Simulation summary

Q: What does r2SCAN meta-GGA give for Ga7AlP6As2 (Cmm2)?
A: The calculated maximum gap around the Fermi energy is 1.711 eV and the calculated occupied-unoccupied gap is 1.711 eV.

Q: What does vdW-DF2 give for the neutral yttrium vacancy in KYRuH6 (F-43m) (72-atom cell)?
A: The calculated maximum gap around the Fermi energy is 1.654 eV and the calculated occupied-unoccupied gap is 0.650 eV.

Task: estimate the HSE06 hybrid DFT result for a neutral F interstitial in TlTaF6 (R-3m) (24-atom cell).
Answer: calculated maximum gap around the Fermi energy 3.614 eV, calculated occupied-unoccupied gap 1.541 eV, total magnetization of the cell 1 μ_B and max. atomic spin moment m_s 0.555 μ_B

Q: What does DFT-LDA give for CaGeO3 perovskite (Pnma)?
A: The calculated maximum gap around the Fermi energy is 2.280 eV and the calculated occupied-unoccupied gap is 2.280 eV.

Experiment gives undoped Sr2SnO4 (Cmce) an optical gap of 4.6 eV (roughly, at an unstated temperature, by optical absorption).
Q: What does HSE06 hybrid DFT give for a phosphorus substitutional on tin in Sr2SnO4 (P4_2/ncm) (1 in 4)?
A: The calculated maximum gap around the Fermi energy is 2.680 eV and the calculated occupied-unoccupied gap is 0.000 eV.

Task: estimate the HSE06 hybrid DFT result for a selenium substitutional on antimony in Al3BP3Sb (Amm2) (1 in 4).
Answer: calculated maximum gap around the Fermi energy 1.115 eV and calculated occupied-unoccupied gap 0.000 eV

Q: What does HISS give for a neutral Ga-on-B antisite in a sheet of GaBNP (32-atom cell)?
A: The calculated maximum gap around the Fermi energy is 2.543 eV and the calculated occupied-unoccupied gap is 2.543 eV.

Q: What does HSE06 hybrid DFT give for the neutral gallium vacancy (site 6 of 8) in a sheet of Ga4Te2SeS (32-atom cell) (remark: doubtful)?
A: The calculated maximum gap around the Fermi energy is 0.974 eV, the total magnetization of the cell is 0.000 μ_B and the max. atomic spin moment m_s is 0.000 μ_B.

Q: What does r2SCAN meta-GGA give for the neutral strontium vacancy in SrPdF6 (R-3) (32-atom cell)?
A: The calculated maximum gap around the Fermi energy is 2.135 eV and the calculated occupied-unoccupied gap is 0.000 eV.

Task: estimate the r2SCAN meta-GGA result for a neutral O vacancy (site 1 of 3) in Mg2ZnO3 (Ama2) (24-atom cell).
Answer: calculated maximum gap around the Fermi energy 2.580 eV and calculated occupied-unoccupied gap 2.580 eV

Task: estimate the HSE06 hybrid DFT result for CsNaTlBi (R3m).
Answer: calculated maximum gap around the Fermi energy 0.846 eV and calculated occupied-unoccupied gap 0.846 eV

Q: What does HSE06 hybrid DFT give for a hafnium substitutional on niobium in NbRhCuIn (F-43m) (1 in 8)?
A: The calculated maximum gap around the Fermi energy is 0.262 eV and the calculated occupied-unoccupied gap is 0.000 eV.

Task: estimate the HSE06 hybrid DFT result for Y2Sc5InN8 (C2/m).
Answer: calculated maximum gap around the Fermi energy 1.368 eV and calculated occupied-unoccupied gap 1.368 eV

Q: What does HSE06 hybrid DFT give for a neutral N vacancy (site 3 of 7) in Sc3In3AlN7 (R3m) (42-atom cell)?
A: The calculated maximum gap around the Fermi energy is 1.233 eV and the calculated occupied-unoccupied gap is 0.000 eV.

Task: estimate the HSE06 hybrid DFT result for a sulfur substitutional on phosphorus in Rb4CdP2 (R-3m) (1 in 8).
Answer: calculated maximum gap around the Fermi energy 0.903 eV and calculated occupied-unoccupied gap 0.000 eV

Q: What does HSE06 hybrid DFT give for the neutral indium vacancy in InAl3P4 (Pc) (32-atom cell) (remark: doubtful: the cell, or its vacuum, may be too small for this result)?
A: The calculated maximum gap around the Fermi energy is 1.472 eV, the calculated occupied-unoccupied gap is 0.998 eV, the total magnetization of the cell is 1 μ_B and the max. atomic spin moment m_s is 0.434 μ_B.

Q: What does r²SCAN+rVV10 give for a manganese substitutional on iron in NaFeO2 (Pc) (1 in 8) (remark: doubtful)?
A: The calculated maximum gap around the Fermi energy is 1.141 eV.

Q: What does HSE06 hybrid DFT give for monoclinic Cs2CdI4 (P2_1/m)?
A: The calculated maximum gap around the Fermi energy is 3.879 eV and the calculated occupied-unoccupied gap is 3.879 eV.

Task: estimate the CAM-B3LYP result for Sr2AgCuAs2 (P-6m2).
Answer: calculated maximum gap around the Fermi energy 3.041 eV and calculated occupied-unoccupied gap 3.041 eV

Experimentally, KNiF3 (Pm-3m) has a band gap of 6.2 eV (cubic perovskite, approximate value) and an ordered moment of 1.9 μB (perovskite, for Ni, neutron diffraction).
Task: estimate the HSE06 hybrid DFT result for perovskite KNiF3 (Pm-3m).
Answer: calculated maximum gap around the Fermi energy 6.255 eV, calculated occupied-unoccupied gap 6.255 eV and max. atomic spin moment m_s 1.760 μ_B

Experiment gives undoped ZnSiAs2 (I-42d) a band gap of 1.74 eV.
Q: What does vdW-DF give for a boron substitutional on zinc in chalcopyrite ZnSiAs2 (I-42d) (1 in 8)?
A: The calculated maximum gap around the Fermi energy is 0.566 eV and the calculated occupied-unoccupied gap is 0.000 eV.

When ZnSnP2 (I-42d) is measured, the band gap is 1.45 eV (chalcopyrite, 300 K, direct, undoped).
Task: estimate the DFT (PBEsol) result for chalcopyrite ZnSnP2 (I-42d).
Answer: calculated maximum gap around the Fermi energy 0.814 eV and calculated occupied-unoccupied gap 0.814 eV

Q: What does HSE06 hybrid DFT give for an iodine substitutional on tellurium (next to 4 Tl and 2 Zr) in Tl4ZrTe4 (C2/m) (1 in 12)?
A: The calculated maximum gap around the Fermi energy is 0.939 eV and the calculated occupied-unoccupied gap is 0.000 eV.

Q: What does DD-PBE0 give for a bromine substitutional on fluorine (1-fold site) in CsSbF4 (C2) (1 in 16)?
A: The calculated maximum gap around the Fermi energy is 7.448 eV and the calculated occupied-unoccupied gap is 7.448 eV.

Q: What does HISS give for a sheet of NaAlP2Se6?
A: The calculated maximum gap around the Fermi energy is 3.612 eV and the calculated occupied-unoccupied gap is 3.612 eV.

Q: What does HSE06+D3(BJ) give for an arsenic substitutional on oxygen (site 3 of 4) in SrBi2O4 (C2/m) (1 in 16) (remark: doubtful)?
A: The calculated maximum gap around the Fermi energy is 0.993 eV.

Task: estimate the N12-SX result for a cadmium substitutional on indium (site 1 of 2) in CsLaIn2I6 (R3) (12.5% Cd).
Answer: calculated maximum gap around the Fermi energy 1.358 eV, calculated occupied-unoccupied gap 0.571 eV, total magnetization of the cell 1 μ_B and max. atomic spin moment m_s 0.319 μ_B

In the lab, undoped Sc2S3 (Fddd) shows a band gap of 2.8 eV.
Task: estimate the r2SCAN meta-GGA result for a copper substitutional on scandium (site 2 of 2) in Sc2S3 (Fddd) (1 in 16) (remark: doubtful: the moment doesn't fit the electron count, so bands are partly filled on this k-mesh).
Answer: calculated maximum gap around the Fermi energy 0.698 eV and calculated occupied-unoccupied gap 0.000 eV

Q: What does HSE06 hybrid DFT give for a gold substitutional on palladium in Cs2PdTe2 (Pbam) (1 in 8)?
A: The calculated maximum gap around the Fermi energy is 1.087 eV and the calculated occupied-unoccupied gap is 0.000 eV.

Task: estimate the DFT (PBEsol) result for a bromine substitutional on selenium (site 1 of 6) in Cd2Zn2Se3Te (Cm) (1 in 12) (remark: doubtful: it relaxed to a cell whose proportions differ from the given one's by over 8%).
Answer: calculated maximum gap around the Fermi energy 0.519 eV and calculated occupied-unoccupied gap 0.000 eV

Q: What does DFT (PBEsol) give for a potassium substitutional on sodium in NaLi2LaBi2 (C2/m) (1 in 4)?
A: The calculated maximum gap around the Fermi energy is 0.276 eV and the calculated occupied-unoccupied gap is 0.276 eV.

Task: estimate the r2SCAN meta-GGA result for a neutral Cu vacancy in CuBi3O6 (P2/m) (40-atom cell) (remark: doubtful: the result may have an error that comes from the set-up or the analysis).
Answer: calculated maximum gap around the Fermi energy 0.534 eV